DFT results

MS-B86bl run on MgOsO4 in Cmmm, No. 65 finished: ΔHf = -1.36 eV atom⁻¹
N12 run on TaW2Mo2 in R-3m finished: density of electronic states g(E) within roughly 0.4 eV on either side of the Fermi level = 0.481 states/eV per atom
HSE06 hybrid DFT run on Y2CN2O2 in P-3m1, No. 164, (11-20) surface, 5.5-Å-thick slab finished: theoretical band gap = 3.71 eV
HSE06 hybrid DFT run on Fe4Co3Ni9 in P-4m2, No. 115 finished: ΔHf = -0.24 eV atom⁻¹
MACE-MPA-0 (machine-learned potential) run on MnFe6Ga in P-6m2, neutral Fe vacancy (site 1 of 2), 24-atom cell, from the pure elements finished: formation energy E_f = 1.43 eV
WC run on ordered Hf0.5Zr1.5Pd in P4mm, No. 99 finished: density of electronic states g(E) within roughly 0.2 eV on either side of the Fermi level = 0.730 states/eV per atom
r2SCAN meta-GGA run on In2Al4N3P3 in P1, No. 1 finished: length of lattice vector a = 3.521 Å, cell length b = 6.072 Å, unit-cell parameter c = 9.461 Å
DFT (PBEsol) run on Nb5Se4 in I4/m, No. 87, Li_Nb (7-fold site), 1 out of 15 finished: density of electronic states g(E) within roughly 0.4 eV on either side of the Fermi level = 0.459 states/eV per atom
optPBE-vdW run on ordered Cd0.875Zn0.125Se0.625Te0.375 in P3m1, No. 156, P_Se (site 3 of 5), 1 out of 15 (remark: doubtful: it includes the strain energy of another functional's geometry) finished: substitution energy = 1.72 eV
DFT (PBEsol) run on HfWSi in Pnma, No. 62, Ti_Hf, 1 out of 8 finished: density of electronic states g(E) within roughly 0.4 eV on either side of the Fermi level = 0.410 states/eV per atom
TPSS run on zinc-blende AlAs in F-43m, No. 216, (110) surface, 4.0-Å-thick slab finished: theoretical lowest direct band-gap energy E_dir = 2.299 eV [measured: bulk AlAs (F-43m): smallest direct gap = 3.02 eV (at room temperature)]
r2SCAN meta-GGA run on Al2GeSe in I-42d, P substituting for Se, 1 in 10 finished: substitution energy = 1.15 eV
DFT-LDA run on benitoite-type BaSi4O9, Rh_Si (4-fold site), 1 out of 8 finished: total magnetic moment per cell = 1 μB, highest spin magnetic moment among all atomic sites = 0.511 μB
optB88-vdW run on Nb4Mo in I4/m, No. 87, (101) surface, 8.8-Å-thick slab finished: work function Φ = 3.32 eV
MACE-MPA-0 (machine-learned potential) run on Sc3BSn in R-3m, No. 166, Pb_Sn, 1 out of 7 finished: substitution energy = 0.58 eV
SevenNet-l3i5 (machine-learned potential) run on WFe2Ni in I-4m2, No. 119 finished: lowest optical-branch frequency at the BZ center (negative for an imaginary mode) = 136.1 1/cm
r2SCAN meta-GGA run on Ga-III in I4/mmm, (110) surface, 9.9 Å film finished: density of electronic states g(E) within roughly 0.2 eV on either side of the Fermi level = 0.423 states/eV per atom
r²SCAN+rVV10 run on RuCo4Ni2 in I4mm, No. 107, v_Co× (next to 4 Co, 4 Ni and 4 Ru), supercell of 35 atoms finished: density of electronic states g(E) within roughly 0.4 eV on either side of the Fermi level = 1.008 states/eV per atom, spin polarization around the Fermi energy = -48.73 %, total magnetic moment per cell = 44.73 μB, highest spin magnetic moment among all atomic sites = 1.987 μB
DFT (PBEsol) run on Y3Ag2Al in P4/mmm, No. 123, Pb_Ag, 1 out of 8 finished: substitution energy = -0.31 eV
GAM run on U2Pd2Sn in P4/mbm, No. 127, (100) surface, 3.7-Å-thick slab finished: net magnetization = 1.26 μB per atom
DFT (PBEsol) run on Ir5Rh4Co in P4/mmm, No. 123 finished: net magnetization = 0.14 μB per atom
DFT (PBEsol) run on MgVCo2 in P4/mmm, No. 123, Co_V×, supercell of 32 atoms finished: density of electronic states g(E) within roughly 0.4 eV on either side of the Fermi level = 0.900 states/eV per atom, spin polarization around the Fermi energy = -3.97 %, total magnetic moment per cell = 7.995 μB, highest spin magnetic moment among all atomic sites = 1.265 μB
r²SCAN+D3(BJ)-ATM run on Mg2HfPt3 in P-3m1, No. 164, (10-10) surface, 11.8-Å-thick slab finished: work function Φ = 3.79 eV
DFT (PBEsol) run on Ba2AgSbO6 in I4/m finished: electron band mass = 1.94 mₑ